Calculated properties

* W₃MoSe₆Te₂ (P3m1), (0001)-plane biaxial strain: +1.5%: DFT (LDA) calculated bandgap 0.47 eV
* Sn5S8Se2 (P3m1): HSE06@PBE calculated bandgap 1.38 eV; vs measured: SnS1.6Se0.4 (alloy, P-3m1): optical gap = 1.9 eV (300 K, piezoreflectance)
* Pb2TiSnO6 (P4/mmm), on the lattice of Ca2TiSnO6: optB88-vdW calculated bandgap 1.85 eV
* Bi₇AsTe₄ (P3m1): WC calculated bandgap 0.00 eV
* Sr₂ZrTiO₆ (I4/m): DFT-HSE06 calculated bandgap 4.12 eV
* HfZr2VN4 (P4mm), -1% biaxial strain in the (001) plane: DFT-PBE calculated bandgap 0.00 eV
* Sn₂S₂SeTe (P3m1), ordered, space group P3m1, 40% unlike pairs: PBEsol+D3 calculated bandgap 0.00 eV
* CoNi2GeSi2 (Pm): vdW-DF-cx calculated bandgap 0.00 eV